Q: What does PBE+D3(BJ) give for trigonal HfSSe (P3m1)?
A: The G_H is 27.68 GPa, the aggregate Young's modulus Y (VRH) is 66.93 GPa, the stiffness matrix element C11 is 132.7 GPa, the stiffness matrix element C12 is 25.68 GPa and the stiffness matrix element C13 is 8.79 GPa.

Q: What does PET-MAD-S 1.6 (machine-learned potential) give for monoclinic magnesium zinc telluride Mg3Zn5Te8 (Pm) (remark: without LO-TO splitting)?
A: The highest optical phonon frequency at Γ is 286 cm^-1.

Q: What does DFT (PBE) give for VWN2 (Pmm2) (+1.6% biaxial strain in the (001) plane)?
A: The cell volume per atom is 9.8 Å3/atom.

Task: estimate the DFT (PBEsol) result for trigonal gallium aluminum nitride Ga2AlN3 (P3m1) (+1.6% (10-10) biaxial strain).
Answer: cell volume per atom 11.3 Å3/atom

Q: What does DFT (PBE) give for WZrS4 (I-4)?
A: The cell volume per atom is 26.9 Å3/atom.

Task: estimate the AM05 result for cubic intermetallic CaPt2Cd (Fm-3m) (remark: without LO-TO splitting).
Answer: highest optical phonon frequency at Γ 236 cm^-1

Task: estimate the DFT (PBE) result for Hf2S (P63/mmc).
Answer: computed band gap 0.00 eV

Q: What does LAK give for monoclinic Zr2TiGeO8 (Cm)?
A: The effective mass of electrons is 1.63 m_e.

Q: What does DFT (PBEsol) give for cubic tantalum carbide (F-43m) (shear strain of +4.5% between the [001] and [110] directions)?
A: The computed band gap is 0.00 eV.

Task: estimate the r2SCAN+D3(BJ)-ATM+SOC result for zinc selenide.
Answer: cell volume per atom 22.5 Å3/atom
When it is measured, the volume is 22.76 Å³/atom (diffraction).

Q: What does HSEsol give for CdTaVO6 (P-1) (P-1 order with 33% unlike pairs)?
A: The computed band gap is 3.96 eV.

Task: estimate the rev-vdW-DF2 result for MoO3 (Cmcm) (+1.2% uniaxial strain along [001]).
Answer: cell volume per atom 12.7 Å3/atom
Experimentally, unstrained MoO3 (Pnma) has a volume of 12.68 Å³/atom (diffraction).